r2SCAN+D3 run on diiridium trisulfide (Pbcn) finished: cell volume per atom = 16 Å³ per atom
optB86b-vdW run on zinc-blende GaSb (F-43m) finished: cell volume per atom = 29 Å³ per atom
r²SCAN run on chromic fluoride (R-3c) finished: cell volume per atom = 12 Å³ per atom
rVV10 run on paraelectric antimony sulphoiodide finished: cell volume per atom = 31 Å³ per atom; vs lab value: volume 29.73 Å³/atom (diffraction)
r2SCAN+rVV10 run on tephroite (dimanganese silicate) finished: cell volume per atom = 11 Å³ per atom; vs lab value: volume 11.62 Å³/atom (diffraction)
r2SCANh run on calcium metatantalate (Pnma) finished: cell volume per atom = 12 Å³ per atom; vs lab value: volume 12.41 Å³/atom (diffraction)
r²SCAN run on TaNi3 (P21/m) finished: cell volume per atom = 12 Å³ per atom; vs lab value: TaNi3 (Pmmn): volume 12.34 Å³/atom (diffraction)
optB86b-vdW run on CdSb-type zinc monoarsenide finished: cell volume per atom = 20 Å³ per atom; vs lab value: volume 19.49 Å³/atom (300 K, diffraction)
HSEsol run on Pr₃Ga₃Ge₂O₁₀S₃ (P-62c) finished: cell volume per atom = 15 Å³ per atom
r2SCAN0 run on tetragonal WSi2 (I4/mmm) finished: cell volume per atom = 13 Å³ per atom; vs lab value: volume 13.48 Å³/atom (diffraction)
r²SCAN run on gamma-CuTi-type TiAg finished: cell volume per atom = 17 Å³ per atom; vs lab value: TiAg (P4/mmm): volume 17.17 Å³/atom (diffraction)
BLYP run on tungsten(VI) oxytetrafluoride (P-1) (remark: it relaxed far from the starting structure) finished: cell volume per atom = 66 Å³ per atom; vs lab value: WOF4 (C2/m): volume 14.86 Å³/atom (diffraction)
BLYP run on cubic perovskite caesium calcium chloride finished: cell volume per atom = 34 Å³ per atom
r2SCAN+D4 run on B11 TiAu finished: cell volume per atom = 17 Å³ per atom; vs lab value: TiAu (Pm-3m): volume 17.23 Å³/atom (diffraction)
PBE+D3 run on orthophosphoric acid (P2₁/c) finished: cell volume per atom = 10 Å³ per atom; vs lab value: volume 9.01 Å³/atom (295 K, diffraction)
optB86b-vdW run on SbTeI (C2/m) finished: cell volume per atom = 35 Å³ per atom; vs lab value: volume 34.63 Å³/atom (diffraction)